Calculated properties

According to r2SCAN+rVV10, AgBi(CO3)2 (space group R-3) has a rigidity modulus of 17 GPa and a modulus of elasticity of 47 GPa. According to G₀W₀@r2SCAN, Rb2KInH6 (space group Fm-3m) has a computed minimum direct gap minus fundamental gap from G0W0, excluding exciton binding of 0.32 eV. According to r²SCAN, Cd2SiTe4 (space group I-4) has a computed E_gap of 1.47 eV. According to r2SCAN+rVV10, Rb4LiCl5 (space group P4/m) has a magnetic moment of 0.00 μB per atom. According to r2SCAN+rVV10, NpPtSb (space group F-43m) has a density ρ of 12.48 g/cc and a cohesive energy E_c of 5.62 eV per atom. According to RPBE, CaZrTeO6 (space group P312) (compare: mixture) has a RPBE band gap of 2.63 eV. According to HSE06, trigonal PbTiTeO6 (space group P312) has a computed smallest valence-to-conduction band separation at the same k-point of 2.78 eV. According to r2SCAN+U, monoclinic double perovskite Pb2CoTeO6 (space group P2_1/c) has a density ρ of 8.95 g/cc and a ΔE vs. competing phases of 27 meV/atom. Measurements on Pb2CoTeO6 (cubic, Fm-3m) find a density of 8.994 g/cm³ (single crystal, X-ray density from cell). At the r²SCAN level, monoclinic GaPO4 (space group C2) shows an average volume per atom of 17.1 Å3/atom. Experiment gives GaPO4 (P3121) a volume of 12.60 Å³/atom (173 K, diffraction). At the r2SCAN+U level, Fe9V3O16 (space group P2/m) shows a maximum local moment m_max of 3.95 Bohr magnetons, a saturation magnetic polarisation J_s of 0.12 T and an E(lowest non-FM order) − E(FM) of -146 meV per magnetic atom. At the r²SCAN level, tetragonal EuMg2F6 (space group P4/mmm) (remark: the magnetic order is undecided) shows a magnetic moment of 0.78 μB per atom. According to PBE, trigonal KBe2F5 (space group P321) has a formation energy from the elements of -3.18 eV per atom. At the r²SCAN level, triclinic CaGe2O5 shows an electronic part of the relative permittivity at the r²SCAN level of 3.54. At the r²SCAN level, Pa2Pt2In (space group P4/mbm) shows a formation energy from the elements of -0.96 eV per atom. According to PBE, cubic SmAu2In (space group Fm-3m) has a bulk modulus K of 86 GPa. According to HSEsol, tetragonal Sr2MgO2I2 (space group I4/mmm) has a formation energy from the elements of -2.43 eV per atom.